beta-potassium chromate by r2SCANh → low-frequency dielectric constant 7.1; vs expt.: static permittivity = 7.3 (298 K, at 60 MHz)
rock-salt lithium bromide (Fm-3m) by PET-OMat, harmonic, on a structure that the potential relaxed and DFT didn't (remark: without LO-TO splitting) → highest optical phonon frequency at Γ 144 cm-1; vs expt.: LiBr (Fm-3m): highest zone-centre phonon = 171 cm⁻¹ (film, 295 K, far-infrared transmission minimum)